First-principles data

trigonal Ti<sub>6</sub>N (#162) (+1.5% biaxial strain in the (0001) plane, other dimensions held) was studied in PET-OMat-S (machine-learned potential), where its lowest q = 0 optical phonon frequency ν<sub>opt</sub> (minus sign if imaginary) equals 162.3 1/cm.
rhombohedral Zn<sub>3</sub>Be<sub>2</sub>Se<sub>5</sub> (#160) was studied in DFT-PBEsol, where its lowest q = 0 optical phonon frequency ν<sub>opt</sub> (minus sign if imaginary) equals 41.03 1/cm, its direction-averaged lattice contribution to the thermal conductivity at 300 K equals 14.88 W/(m K), its lattice thermal conductivity κ<sub>⊥</sub> (normal to c) at 300 K equals 16.87 W/(m K) and its lattice thermal conductivity (κ<sub>xx</sub> + κ<sub>yy</sub> + κ<sub>zz</sub>)/3 at 300 K with one isotope per element equals 15.87 W/(m K).
Within DFT-HSE06, trigonal ordered InP<sub>0.5</sub>As<sub>0.5</sub> (#156) is found to have a lowest q = 0 optical phonon frequency ν<sub>opt</sub> (minus sign if imaginary) of 31.35 1/cm.
orthorhombic CdSr<sub>2</sub>O<sub>3</sub> (#44) was studied in AM05, where its lowest q = 0 optical phonon frequency ν<sub>opt</sub> (minus sign if imaginary) equals 65.94 1/cm.
rutile-type RuO<sub>2</sub> was studied in GAM, where its lowest q = 0 optical phonon frequency ν<sub>opt</sub> (minus sign if imaginary) equals 172.2 1/cm.
Within DFT-PBEsol, tetragonal Sn<sub>2</sub>AgSc (#123) is found to have a lowest q = 0 optical phonon frequency ν<sub>opt</sub> (minus sign if imaginary) of 80.08 1/cm.
Within DFT-PBEsol, zircon-type LuPO<sub>4</sub> (+1.5% uniaxial strain along [001]) is found to have a lowest q = 0 optical phonon frequency ν<sub>opt</sub> (minus sign if imaginary) of 118.4 1/cm, a direction-averaged lattice contribution to the thermal conductivity at 300 K of 12.11 W/(m K), a lattice thermal conductivity κ<sub>⊥</sub> (normal to c) at 300 K of 11.36 W/(m K), a phonon thermal conductivity along the c-axis at 300 K of 13.60 W/(m K) and a lattice thermal conductivity (κ<sub>xx</sub> + κ<sub>yy</sub> + κ<sub>zz</sub>)/3 at 300 K with one isotope per element of 12.13 W/(m K). In experiments on unstrained LuPO4 (I41/amd), the thermal conductivity is 11.97 W/(m K) (polycrystal, 98% dense, 293 K, from thermal diffusivity and specific heat).
Within DFT-PBEsol, monoclinic Rb<sub>2</sub>H<sub>2</sub>Te (#15) (-0.8% biaxial strain in the (100) plane) is found to have a lowest q = 0 optical phonon frequency ν<sub>opt</sub> (minus sign if imaginary) of -103.6 1/cm, an average high-frequency dielectric constant of 3.667 and a long-wavelength refractive index n<sub>∞</sub> averaged over polarisation directions of 1.915.